Calculated properties

SnGeSi<sub>6</sub> [Pmm2], sheared by +1.5% between the [010] and [001] axes
functional: DFT (PBEsol)
remark: doubtful: the gap is so narrow that the bands may be crossed or inverted
calculated E<sub>g</sub>: 0.1 eV

chalcopyrite zinc germanium phosphide [I-42d]
functional: GW (G₀W₀@r2SCAN)
calculated E<sub>g</sub>: 2.0 eV
experimental value: band gap 2.2 eV

RbLi2BiBr3Cl3 [P1]
functional: HSE06 hybrid DFT
calculated E<sub>g</sub>: 4.5 eV

CaAuZn2Sn [I4mm], on the lattice of CaAuZn2Ge
functional: HSE06 hybrid DFT
calculated E<sub>g</sub>: 0.0 eV

In<sub>3</sub>PAsSb [C222]
functional: HSE06 hybrid DFT
calculated E<sub>g</sub>: 0.4 eV

Sr<sub>2</sub>CdO<sub>3</sub> [Imm2], +0.8% (001) biaxial strain
functional: DSH
calculated E<sub>g</sub>: 3.9 eV

CaCo2P2 [I4/mmm]
functional: HSE06 hybrid DFT
calculated E<sub>g</sub>: 0.0 eV

TaNbW8Mo2 [P-1]
functional: HSE06 hybrid DFT
calculated E<sub>g</sub>: 0.0 eV

ZrAgIn [F-43m]
functional: HSE06 hybrid DFT
remark: doubtful: the gap is so narrow that the bands may be crossed or inverted
calculated E<sub>g</sub>: 0.1 eV

GaAlBAs<sub>3</sub> [P3m1], -3% (0001) biaxial strain
functional: LC-ωPBE
calculated E<sub>g</sub>: 5.5 eV

CrB-type tantalum monoboride, -0.8% (001) biaxial strain
functional: HSEsol
calculated E<sub>g</sub>: 0.0 eV
experimental value: unstrained TaB (Cmcm): band gap 0 eV (a metal, no gap)

BaMgAsF [P4/nmm]
functional: HSE06 hybrid DFT
calculated E<sub>g</sub>: 2.2 eV

Na2HgO2 [I4/mmm], -1.5% uniaxial strain along [100]
functional: B3LYP
calculated E<sub>g</sub>: 3.3 eV

CaCl2-type platinum dioxide, [001] axis strained uniaxially by -1.5%
functional: HSE06 hybrid DFT
calculated E<sub>g</sub>: 1.9 eV
experimental value: PtO2 (P-3m1): band gap 1.3 eV (film, optical)

Mn<sub>2</sub>InAl [P4/mmm], lattice parameters set to Mn<sub>2</sub>InGa values
functional: HSE06 hybrid DFT
calculated E<sub>g</sub>: 0.0 eV

monoclinic hafnium oxide, sheared by +3% between the [100] and [010] axes
functional: HSE06 hybrid DFT
calculated E<sub>g</sub>: 5.7 eV
experimental value: unstrained HfO2 (monoclinic, P21/c): band gap 5.7 eV

Li<sub>2</sub>InAlSeS<sub>3</sub> [Cm]
functional: r2SCAN meta-GGA
calculated E<sub>g</sub>: 2.4 eV

RhTe5 [Cmmm], at 1.5 GPa
functional: HSE06 hybrid DFT
calculated E<sub>g</sub>: 0.0 eV

CuO [F-43m], +2.4% uniaxial strain along [110], other dimensions held
functional: DFT-LDA
calculated E<sub>g</sub>: 0.0 eV

Ga<sub>2</sub>O<sub>3</sub> (gallium oxide) [P6<sub>3</sub>/mmc]
functional: HSEsol
calculated E<sub>g</sub>: 3.8 eV
experimental value: Ga2O3 (β, C2/m): band gap 4.6 eV

Ba<sub>2</sub>LuO<sub>3</sub>Br [P4/nmm]
functional: DD-r2SCANH
calculated E<sub>g</sub>: 6.0 eV

NaBiHf<sub>2</sub>O<sub>6</sub> [R3], [11-20] axis strained uniaxially by +1%
functional: r2SCANh
calculated E<sub>g</sub>: 4.4 eV

SiBr<sub>4</sub> (silicon tetrabromide) [I-42m]
functional: M06-SX
calculated E<sub>g</sub>: 5.8 eV

NaAgSe [F-43m]
functional: sX-LDA
calculated E<sub>g</sub>: 1.0 eV